DFT results

We ran PET-MAD-S 1.6 (machine-learned potential) on NbPdZn2 [P4/mmm] and found that its bulk modulus is 137 GPa.

When orthorhombic BaGa$_4$O$_7$ [Pmn2$_1$] is calculated with MACE-MPA-0 (machine-learned potential), the bulk modulus is 26 GPa.

When ZrNiCuSi2 [I-4m2] is calculated with SevenNet-l3i5 (machine-learned potential), the bulk modulus is 161 GPa.

We ran PET-OMat-S (machine-learned potential) on monoclinic In$_7$P$_6$As [Cm] and found that its bulk modulus is 57 GPa.

When trigonal ZrMo$_2$SiC$_4$ [P3m1] is calculated with PET-OMat-S (machine-learned potential), the bulk modulus is 186 GPa.

We ran r²SCAN on tetragonal Al$_2$SnTe [I$\bar{4}$2d] and found that its bulk modulus is 47 GPa.

When MgCdGa7 [Imm2] is calculated with PBEsol, the bulk modulus is 58 GPa.

When orthorhombic HfNbTi$_2$O$_8$ [Cmmm] is calculated with PBEsol, the bulk modulus is 224 GPa.

We ran PBE0 on tetragonal Nb$_2$Ir$_2$GaSb [I$\bar{4}$2d] and found that its bulk modulus is 201 GPa.

When Pd4Ag2Hg [Immm] is calculated with r²SCAN, the bulk modulus is 141 GPa.

We ran PET-OMat-S (machine-learned potential) on Y6AlTe2 [P-62m] and found that its bulk modulus is 55 GPa.

We ran PET-OMat-S (machine-learned potential) on CePd2Al7In [Cm] and found that its bulk modulus is 86 GPa.

When monoclinic Ba$_3$Zn$_2$NiO$_6$ [C2] is calculated with HSE06, the bulk modulus is 91 GPa.

We ran SevenNet-0 (machine-learned potential) on trigonal Fe$_3$Co$_5$Pd$_2$ [P3m1] and found that its bulk modulus is 135 GPa.

We ran PET-OMat-S (machine-learned potential) on MnFe3PtPd [Pmm2] (remark: doubtful: the cell is unstable against strain in DFT) and found that its bulk modulus is 254 GPa.

We ran SevenNet-l3i5 (machine-learned potential) on rhombohedral Ba$_3$Sc$_4$O$_9$ [R$\bar{3}$m] and found that its bulk modulus is 118 GPa.

We ran PET-OMat-S (machine-learned potential) on hexagonal MoNi$_5$ [P$\bar{6}$2m] and found that its bulk modulus is 216 GPa.

When tetragonal Sn$_3$Sb$_2$As [I4/mmm] is calculated with PET-OMAD-S (machine-learned potential), the bulk modulus is 58 GPa.

When tetragonal Cs$_2$NiH$_4$ [I4/mmm] is calculated with LDA, the bulk modulus is 17 GPa.

When monoclinic Rh$_5$NiIn$_6$ [P2/m] is calculated with PET-OMat-S (machine-learned potential), the bulk modulus is 140 GPa.

We ran PBEsol on monoclinic ordered CdSiP$_{1.5}$As$_{0.5}$ [C2] and found that its bulk modulus is 79 GPa.

When cubic germanium(II) telluride is calculated with rev-vdW-DF2, the bulk modulus is 50 GPa. When GeTe (R3m) is measured, the bulk modulus is 36.7 GPa (resonant ultrasound spectroscopy at room temperature).

We ran PET-OMat-S (machine-learned potential) on orthorhombic Nb$_3$Ir$_5$ [Amm2] and found that its bulk modulus is 259 GPa.

We ran PBEsol on hexagonal Sc$_2$NbB$_6$ [P6/mmm] and found that its bulk modulus is 238 GPa.

When orthorhombic Ge$_2$Si$_7$C [Imm2] is calculated with PBEsol, the bulk modulus is 99 GPa.

We ran PET-OMat-S (machine-learned potential) on tetragonal PtNi$_2$Cu$_3$Al$_6$ [I4mm] and found that its bulk modulus is 141 GPa.

We ran PET-OMat-S (machine-learned potential) on tetragonal Co$_3$Al [I4/mmm] and found that its bulk modulus is 182 GPa.

We ran r²SCAN on HfTiAg10 [I4/mmm] and found that its bulk modulus is 108 GPa.

We ran PET-MAD-S 1.6 (machine-learned potential) on monoclinic ordered MgS$_{0.2}$Te$_{0.6}$Se$_{0.2}$ [Cm] and found that its bulk modulus is 41 GPa.

We ran PET-OMat-S (machine-learned potential) on HgIn4As4Se [R3m] and found that its bulk modulus is 47 GPa.

We ran PET-OMat-S (machine-learned potential) on monoclinic ordered Hg$_{0.25}$Mg$_{0.625}$Cd$_{0.125}$Te [Pm] and found that its bulk modulus is 35 GPa.

When triclinic Cu$_3$AgGe$_2$S$_6$ [P1] is calculated with PET-OMAD-S (machine-learned potential), the bulk modulus is 77 GPa.